Simulation summary

rev-vdW-DF2 gives Sc3CrO6 (R-3) a cell volume per atom of 11.3 Å³/atom. r2SCANh gives L21 Cu2MnIn a cell volume per atom of 14.9 Å³/atom. Experimentally, it has a volume of 14.80 Å³/atom (diffraction). r2SCAN+D4 predicts that cubic Na2WO4 (Fd-3m) has a cell volume per atom of 13.3 Å³/atom. When Na2WO4 (Fd-3m) is measured, the volume is 13.59 Å³/atom (298 K, diffraction). BLYP gives orthorhombic Ba3Ho2P4S16 (Pbcn) a cell volume per atom of 27.8 Å³/atom. Experiment gives it a volume of 24.58 Å³/atom (293 K, diffraction). HSE06 gives trigonal SrBi2O6 (P-31m) a cell volume per atom of 15.9 Å³/atom. As measured, it has a volume of 15.77 Å³/atom (diffraction). MS2 gives Tm2ZnS4 (Pnma) a cell volume per atom of 22.9 Å³/atom. Measurements on Tm2ZnS4 (Pnma) find a volume of 23.21 Å³/atom (diffraction). MS2 predicts that monoclinic Ba3Sr2Ti5O15 (C2/m) has a cell volume per atom of 12.4 Å³/atom. r2SCAN+rVV10 predicts that B2 ScIr has a cell volume per atom of 16.4 Å³/atom. When it is measured, the volume is 16.48 Å³/atom (diffraction). vdW-DF-cx gives monoclinic Ag2MoI4O14 (C2/c) a cell volume per atom of 14.1 Å³/atom. When it is measured, the volume is 14.80 Å³/atom (293 K, diffraction). revPBE gives Cs3Bi2I6Cl3 (P-3m1) (remark: it relaxed far from the starting structure) a cell volume per atom of 53.1 Å³/atom. PBEsol predicts that ilmenite NaBiO3 (R-3) has a cell volume per atom of 14.6 Å³/atom. Experiment gives it a volume of 14.31 Å³/atom (diffraction). r2SCAN gives monoclinic CrS a cell volume per atom of 16.7 Å³/atom. Experiment gives CrS (P63/mmc) a volume of 14.81 Å³/atom (diffraction). RPBE gives stibnite-type Bi2S3 (remark: it relaxed far from the starting structure) a cell volume per atom of 35.2 Å³/atom. In the lab, it shows a volume of 24.91 Å³/atom (diffraction). vdW-DF-cx predicts that tetragonal CeCu2Si2 (I4/mmm) has a cell volume per atom of 16.0 Å³/atom. Experimentally, it has a volume of 16.59 Å³/atom (198 K, diffraction). B3LYP predicts that Li2In2SiS6 (Cc) has a cell volume per atom of 23.7 Å³/atom. Experimentally, Li2In2SiS6 (Cc) has a volume of 21.87 Å³/atom (296 K, diffraction). rev-vdW-DF2 predicts that CsTa3O6(SeO3)2 (P-3m1) has a cell volume per atom of 15.7 Å³/atom. When CsTa3O6(SeO3)2 (P-3m1) is measured, the volume is 15.47 Å³/atom (293 K, diffraction). HSE06+D3 gives tetragonal Sr3Cu2Sc2O5S2 (I4/mmm) a cell volume per atom of 14.7 Å³/atom. Experimentally, it has a volume of 15.42 Å³/atom (diffraction). BLYP predicts that Be3Al2Si6O18 (P6/mcc) has a cell volume per atom of 12.1 Å³/atom. Measurements on it find a volume of 11.64 Å³/atom (diffraction). vdW-DF2 predicts that orthorhombic Mn2O3 (Pbca) has a cell volume per atom of 11.2 Å³/atom. Experiment gives it a volume of 10.43 Å³/atom (diffraction). optB86b-vdW gives TiN a cell volume per atom of 9.4 Å³/atom. When it is measured, the volume is 9.49 Å³/atom (diffraction). r2SCAN+rVV10 gives rhombohedral NaLuS2 (R-3m) a cell volume per atom of 21.3 Å³/atom. Measurements on NaLuS2 (R-3m) find a volume of 21.49 Å³/atom (293 K, diffraction). r2SCAN+D4 gives B2 HoRh a cell volume per atom of 19.1 Å³/atom. When HoRh (Pm-3m) is measured, the volume is 19.26 Å³/atom (diffraction). MS2 predicts that orthorhombic LaTe3 (Cmcm) has a cell volume per atom of 32.1 Å³/atom. HSEsol gives monoclinic InNbO4 (P2/c) a cell volume per atom of 11.8 Å³/atom. As measured, it has a volume of 11.96 Å³/atom (diffraction). r2SCAN+rVV10 predicts that tetragonal KAg2SbS4 (I-42m) has a cell volume per atom of 24.6 Å³/atom. Experimentally, it has a volume of 25.01 Å³/atom (diffraction). HSE06+D3 predicts that monoclinic V6O13 (C2/m) has a cell volume per atom of 11.2 Å³/atom. As measured, V6O13 (C2/m) has a volume of 11.49 Å³/atom (diffraction). PBE+D3 predicts that mixed-valence perovskite CsAuBr3 has a cell volume per atom of 34.1 Å³/atom. rVV10 gives hexagonal Zn2Mo3O8 (P6_3mc) a cell volume per atom of 11.4 Å³/atom. As measured, Zn2Mo3O8 (P63mc) has a volume of 11.03 Å³/atom (293 K, diffraction). r2SCAN gives Th3P4-type La3S4 a cell volume per atom of 24.0 Å³/atom. In the lab, it shows a volume of 23.52 Å³/atom (diffraction). AM05 predicts that AlB2-type VB2 (P6/mmm) has a cell volume per atom of 7.6 Å³/atom. Experiment gives VB2 (P6/mmm) a volume of 7.93 Å³/atom (295 K, diffraction). r2SCANh predicts that AlB2-type YSi2 has a cell volume per atom of 18.9 Å³/atom. As measured, YSi2 (P6/mmm) has a volume of 17.71 Å³/atom (diffraction). RPBE gives Hg2SO4 (P2/c) a cell volume per atom of 22.1 Å³/atom. When it is measured, the volume is 16.59 Å³/atom (295 K, diffraction).